Simulation summary

1. monoclinic Al6NAsSb4 (space group C2), Bi substituting for Sb (site 1 of 4), 1 in every 16 substituted: DFT (r2SCAN) lattice constant a 5.785 Å, lattice constant b 17.19 Å, lattice constant c 5.804 Å, mean distance from the doped site to its 4 nearest neighbours 2.653 Å, change in volume per atom 0.354 %
2. hexagonal UCoGa (space group P-62m): DFT (PBEsol) lattice constant a 6.432 Å, lattice constant c 3.952 Å; vs experiment: a = 6.693 Å (295 K)
3. double perovskite Sr2CoTeO6, Fe substituting for Co, 1 in every 4 substituted: DFT (r2SCAN) lattice constant a 5.652 Å, lattice constant b 5.620 Å, lattice constant c 9.736 Å, mean distance from the doped site to its 6 nearest neighbours 2.094 Å, change in volume per atom 0.308 %
4. tetradymite-type Sb2SeTe2 (space group R-3m), Fe substituting for Sb, 1 in 14: r2SCAN+rVV10 lattice constant a 4.178 Å, lattice constant c 30.31 Å, mean distance from the doped site to its 6 nearest neighbours 2.737 Å, change in volume per atom -1.342 %
5. triclinic LiZnBO3 (space group P-1), Ga substituting for B (site 2 of 2), 1 in every 8 substituted: DFT (r2SCAN) lattice constant a 5.073 Å, lattice constant b 6.210 Å, lattice constant c 8.098 Å, mean distance from the doped site to its 3 nearest neighbours 1.793 Å, change in volume per atom 4.494 %
6. InAl5Sb6 (space group Pm): DFT (r2SCAN) lattice constant a 7.649 Å, lattice constant b 4.415 Å, lattice constant c 10.81 Å
7. Rb2ThAg2Se4 (space group C2/m), Sb substituting for Se (4-fold site), 12.5% Sb: DFT (r2SCAN) lattice constant a 15.95 Å, lattice constant b 4.304 Å, lattice constant c 8.339 Å, mean distance from the doped site to its 4 nearest neighbours 2.877 Å, change in volume per atom 2.396 %
8. rhombohedral La2YFe9 (space group R-3m): DFT (r2SCAN) lattice constant a 5.216 Å, lattice constant c 25.10 Å
9. Zr3SiO (space group Cmcm): DFT (r2SCAN) lattice constant a 3.507 Å, lattice constant b 11.06 Å, lattice constant c 8.507 Å
10. L12 CrNi3: DFT (r2SCAN) lattice constant a 3.526 Å
11. triclinic In5Ga2AsSb6 (space group P1): DFT (r2SCAN) lattice constant a 4.507 Å, lattice constant b 10.05 Å, lattice constant c 11.03 Å
12. cubic Fe3Si (triiron silicide) (space group Fm-3m), Li substituting for Si, 1 in every 8 substituted: DFT (PBEsol) lattice constant a 5.531 Å, mean distance from the doped site to its 8 nearest neighbours 2.411 Å, change in volume per atom 0.193 %